{"formula": "WC-type NbN", "xc": "AM05", "density of states within about 0.2 eV of the Fermi level [states/eV per atom]": 0.124, "Drude plasma energy (mean over directions) [eV]": 1.710, "Drude plasma energy (in the basal plane) [eV]": 1.810, "resistivity times mean free path, ρλ (mean over directions) [10⁻¹⁶ Ω m²]": 55.45, "resistivity times mean free path, ρλ (in the basal plane) [10⁻¹⁶ Ω m²]": 49.80, "resistivity times mean free path, ρλ (along c) [10⁻¹⁶ Ω m²]": 71.71, "experiment": "NbN (Fm-3m): plasma energy = 10.6 eV (film, ellipsometry), plasma energy = 9.15 eV (film, Drude-Lorentz fit to a published dielectric function)"}